Calculated properties

formula, symmetry, system, method, theoretical band gap [eV], measured
Na₄SrSe₂F₂, P4/mmm, -, HSE06+D3(BJ), 2.29, -
Ba₂LaNbO₆ (barium lanthanum niobium oxide), C2/m, "(010) in-plane biaxial strain of -2.4%, no out-of-plane cell relaxation", BLYP, 3.20, -
Cu₅F₃Cl₂, R-3m, at a pressure of 3 GPa, DFT-LDA, 0.00, -
Hf₂ZrSe₅Te, Cm, +1.5% biaxial strain parallel to (100), PBE+D3(BJ), 0.00, -
In₄Al₂P₅As, Pm, -, HSE06@PBE, 1.48, -
Pt₃Ag intermetallic, Pm-3m, at the lattice parameters of Pt₃Sn, DFT (PBE), 0.00, -
Cu₃Co intermetallic, Imm2, -, revTPSS, 0.00, -
Cs2AgBiCl6 double perovskite, Fm-3m, -, DFT (PBE), 1.84, band gap 2.77 eV (double perovskite)
In₂AlP₂As, P3m1, at a pressure of 0.5 GPa, HSE06@PBE, 1.56, -
FeSi-type CoSi, -, "(001) in-plane biaxial strain of +3%, no out-of-plane cell relaxation", WC, 0.00, -
W₂SSe₃, P3m1, -, GFN1-xTB (tight binding), 1.40, -
InGa7Se8, P3m1, -4.5% biaxial strain in the (0001) plane, r2SCAN+D3(BJ), 1.50, -
defect pyrochlore AgTaO₃, -, -1.2% biaxial strain parallel to (110), hybrid DFT (HSE06), 2.48, -
AuScSn2O6, Pmm2, at 2.5 GPa, DFT (PBEsol), 0.65, -
CuPt-ordered InAlP2, R3m, -, PBEsol+SOC, 1.24, "Al0.5In0.5P (alloy, F-43m): smallest direct gap 2.69 eV (film, 5 K)"
HfV2Si6, C222, -, DFT (r2SCAN), 0.00, -